DFT results

DFT (LDA) gives cobalt aluminide (P2$_1$3, #198) a DOS within ~0.4 eV of E$_F$ of 0.950 states/eV per atom.

PBEsol0 predicts that AlB$_2$N$_3$ (Cm, #8) has a theoretical lowest direct bandgap of 5.269 eV.

PET-MAD-S 1.6 (machine-learned potential) predicts that NaAg$_2$PoF (P4/mmm, #123) has a volume per atom of 20.8 Å3/atom.

DFT-HSE06 predicts that MgCd$_3$O$_4$ (P-43m, #215) (-1.5% uniaxial strain along [110]) has a min. optical phonon freq. at Γ (imag. as negative) of 85.15 1/cm.

revTPSS predicts that IrRhPt$_4$Al$_6$ (I4/mmm, #139) (remark: doubtful: it includes the strain energy of another functional's geometry) has a formation energy of -0.95 eV/atom.

DFT-r2SCAN gives HfNbCN (P4/mmm, #123) a crystallographic density D$_x$ of 10.81 g/cm³, a mean nearest-neighbour distance of 2.240 angstrom, a unit-cell edge length a of 3.168 angstrom, a length of lattice vector c of 4.551 angstrom and an average distance from the Hf site to its 6 nearest neighbors of 2.252 angstrom.

DFT-HSE06 gives Sc$_6$Bi$_2$PS$_3$ (C2/m, #12) a min. optical phonon freq. at Γ (imag. as negative) of 75.72 1/cm.

DFT-PBEsol gives ZrNbAl$_3$Ga (R3m, #160) a DOS within ~0.4 eV of E$_F$ of 0.401 states/eV per atom, a Hill-averaged shear modulus G$_H$ of 93.66 GPa, a Hill Young's modulus E$_H$ of 228.1 GPa, a frequency of the highest optical mode at Γ in the computed cell of 501.0 1/cm, an energy of mixing ΔE$_{mix}$ (reference states: ZrNbAl$_4$ and ZrNbGa$_4$, both in space group F-43m) of -26.11 meV per atom and a Poisson's ratio from the Hill-averaged bulk and shear moduli of 0.218.

DFT-HSE06 predicts that Na2CaHfTe4 (P2/m) (-2.4% biaxial strain in the (001) plane) has a theoretical lowest direct bandgap of 0.662 eV, a total energy per atom referenced to zero strain of 7.913 meV per atom and an average in-plane stress (tensile positive) of -1.776 GPa.

AM05 predicts that BaPtSO6 (P312) has a theoretical lowest direct bandgap of 2.120 eV.

CAM-B3LYP+SOC gives K$_2$InBr$_5$ (C2, #5) (remark: without LO-TO splitting) a highest-frequency Γ mode without LO–TO splitting of 217 1/cm.

DFT-r2SCAN gives ScIr2Ga (Fm-3m) (+1% biaxial strain in the (110) plane) a min. optical phonon freq. at Γ (imag. as negative) of 149.4 1/cm.

DFT-PBEsol predicts that LiZrIrPb (F-43m, #216) (remark: doubtful: two programs disagree under PBEsol) has an electron band mass of 1.04 mₑ.

DFT-PBEsol predicts that Si$_4$GeSn$_3$ (Cm, #8) (-2% uniaxial strain along [100]) has a min. optical phonon freq. at Γ (imag. as negative) of 48.43 1/cm.

PBEsol+DMFT gives MgPt$_2$Ni (Cmmm, #65) (+6.75% shear strain between [010] and [100]) a largest long-lived d-shell local moment in the paramagnetic state of 0.330 Bohr magnetons, a largest instantaneous d-shell magnetic moment of 1.052 Bohr magnetons and a quasiparticle mass renormalisation of 1.682.

PBE0+SOC predicts that scheelite-type barium tungstate (I4$_1$/a, #88) (+3.6% shear strain between [110] and [001]) (remark: without LO-TO splitting) has a highest-frequency Γ mode without LO–TO splitting of 960 1/cm. As measured, unstrained BaWO4 (scheelite, I41/a) has a highest zone-centre phonon of 926 cm⁻¹ (single crystal, 300 K, Raman scattering).

SOGGA11 predicts that Fe$_2$RuCo$_3$Ga$_6$ (C2/m, #12) has a theoretical bandgap of 0.00 eV.

MACE-MPA-0 (machine-learned potential) gives AgNi$_4$Zn$_5$ (P4/mmm, #123) a formation energy of -0.20 eV/atom.

PET-OMAD-S (machine-learned potential) gives In$_5$Ga$_2$P$_3$As$_4$ (R3m, #160) a bulk modulus B$_0$ of 61 GPa.

rVV10 gives PbMnBr2I2 (C2/m) a bulk modulus B$_0$ of 20 GPa.

DD-r2SCANH gives HfSi$_2$GeO$_8$ (Cmm2, #35) (at 3 GPa) a theoretical bandgap of 6.02 eV.

DFT-r2SCAN predicts that In2PAs (R3m) (+2% biaxial strain in the (0001) plane) (remark: without LO-TO splitting) has a highest-frequency Γ mode without LO–TO splitting of 319 1/cm.

PET-MAD-S 1.6 (machine-learned potential) predicts that lithium thioindate (P3m1, #156) has a Hill-averaged shear modulus G$_H$ of 16.17 GPa, a Hill Young's modulus E$_H$ of 43.91 GPa, an elastic stiffness c11 of 96.51 GPa, an elastic stiffness c12 of 47.14 GPa, an elastic stiffness c13 of 25.06 GPa and an elastic stiffness c33 of 83.06 GPa.

DFT-PBEsol predicts that Si$_5$C (P3m1, #156) has a min. optical phonon freq. at Γ (imag. as negative) of 95.51 1/cm.

HISS gives ZrPd$_2$Au (I4/mmm, #139) a volume per atom of 16.6 Å3/atom.

DFT-PBEsol predicts that LiCuAl$_2$SeTe$_3$ (P1, #1) has a formation energy of -0.55 eV/atom.

PBEsol+DMFT gives iron diarsenide (I4/mcm, #140) a largest long-lived d-shell local moment in the paramagnetic state of 0.308 Bohr magnetons, a largest instantaneous d-shell magnetic moment of 1.769 Bohr magnetons and a quasiparticle mass renormalisation of 1.361.

DFT-PBEsol gives CdIr$_2$Sn$_2$ (P-3m1, #164) (+2% biaxial strain in the (0001) plane) (remark: without LO-TO splitting) a highest-frequency Γ mode without LO–TO splitting of 206 1/cm.

DFT (LDA) predicts that Pb3Sn3S4Se2 (P3m1) (-1% uniaxial strain along [0001]) has a volume per atom of 24.5 Å3/atom.

DFT-r2SCAN gives Ca$_2$In (I4/mmm, #139) a phonon resistivity ρ$_{ph}$ parallel to c at T = 300 K of 20.32 micro-ohm cm and an electron mean free path λ (300 K) of 7.269 nm.

DFT-HSE06 gives beryllium oxide (P4$_2$/mnm, #136) (at 10 GPa) a theoretical lowest direct bandgap of 9.517 eV. In experiments on BeO (P63mc) at ambient pressure, the band gap is 10.4 eV.

Tersoff (force field) predicts that GeSi$_3$ (R3m, #160) (-1.6% biaxial strain in the (0001) plane) has a volume per atom of 20.2 Å3/atom.